Calculated properties

When CaZnAl6 (P4/mmm, #123) is calculated with hybrid DFT (HSE06), the energy of formation is -0.09 eV/atom. We ran DFT-PBEsol on Rh2AlB2 (I4/mmm) and found that its energy of formation is -0.48 eV/atom. We ran DFT (r2SCAN) on ZrAg3 (P63/mmc, #194) and found that its energy of formation is 0.05 eV/atom. When YTiGe (P4/nmm) is calculated with PET-OMAD-S (machine-learned potential), the energy of formation is -0.76 eV/atom. When SrMgZn2H8 (Cmmm, #65) is calculated with DFT-PBEsol, the energy of formation is -0.04 eV/atom. When Sr2Mo4Si3GeC2 (I4mm) is calculated with r2SCAN+SOC, the energy of formation is -0.32 eV/atom. We ran DFT (r2SCAN) on InB3Sb4 (P-4m2, #115) and found that its energy of formation is 0.36 eV/atom. We ran optPBE-vdW on RbLiCaTe2 (I-4m2) and found that its energy of formation is -1.28 eV/atom. We ran DFT (r2SCAN) on Li5InF8 (I-4m2, #119) and found that its energy of formation is -3.03 eV/atom. When MgScCu2 (Fm-3m, #225) is calculated with DFT-PBEsol, the energy of formation is -0.20 eV/atom. We ran vdW-DF-cx on La2InSi2 (Immm, #71) and found that its energy of formation is -0.68 eV/atom. When TaW2 (Cmmm, #65) is calculated with PET-OMat-S (machine-learned potential), the energy of formation is -0.09 eV/atom. We ran SevenNet-l3i5 (machine-learned potential) on Ti3Ge2Si4 (C222, #21) and found that its energy of formation is -0.53 eV/atom. When Ti4GaGeN2 (P-6m2, #187) is calculated with PET-OMat-S (machine-learned potential), the energy of formation is -1.23 eV/atom. We ran DFT-PBEsol on BaAl2Te4 (Cccm, #66) and found that its energy of formation is -0.87 eV/atom. We ran DFT (LDA) on La2Ru2Zn (Immm) (remark: doubtful: it includes the strain energy of another functional's geometry) and found that its energy of formation is -0.20 eV/atom. When LuTiSn (P4/nmm) is calculated with hybrid DFT (HSE06), the energy of formation is -0.56 eV/atom. When Nb3Ru6In2Ga (Immm, #71) is calculated with DFT-PBEsol, the energy of formation is -0.33 eV/atom. When Ba2Ag2S2Se (C2/m, #12) is calculated with DFT-PBEsol, the energy of formation is -1.22 eV/atom. We ran RPA@r2SCAN on Sr2RuH6 (Fm-3m, #225) and found that its energy of formation is -0.63 eV/atom. We ran r2SCAN+SOC on Cd4SbAsI2 (I-4, #82) (remark: doubtful: it includes the strain energy of another functional's geometry) and found that its energy of formation is -0.41 eV/atom. When PdCu (R-3m, #166) is calculated with DFT (r2SCAN), the energy of formation is -0.09 eV/atom. Experimentally, PdCu (Pm-3m) has a formation enthalpy of -25.3 kJ/mol. When BeZnSe2 (P-4m2, #115) is calculated with DFT (LDA), the energy of formation is -0.72 eV/atom. We ran r2SCAN+rVV10 on Cd2HfO4 (C2/m, #12) and found that its energy of formation is -2.30 eV/atom. When AlTaPt2 (Pmm2) is calculated with PET-OMAD-S (machine-learned potential), the energy of formation is -0.73 eV/atom. When ZrAu3 (P63/mmc) is calculated with DFT (r2SCAN), the energy of formation is -0.46 eV/atom. We ran DFT (r2SCAN) on SrCa3Au4As4 (C2/m, #12) and found that its energy of formation is -1.01 eV/atom. We ran optPBE-vdW on LuH2Cl (R-3m) and found that its energy of formation is -1.27 eV/atom. We ran AM05 on Zr4PdPt3Ge4 (P-43m) and found that its energy of formation is -0.96 eV/atom. We ran DFT-PBEsol on IrNiGeSi (Pmn21, #31) and found that its energy of formation is -0.54 eV/atom. We ran r2SCAN+SOC on Ba2Au (Fm-3m, #225) and found that its energy of formation is -0.54 eV/atom. When CaH4O2Br2 (C2/m, #12) is calculated with MACE-MPA-0+D3(BJ) (machine-learned potential), the energy of formation is -1.63 eV/atom.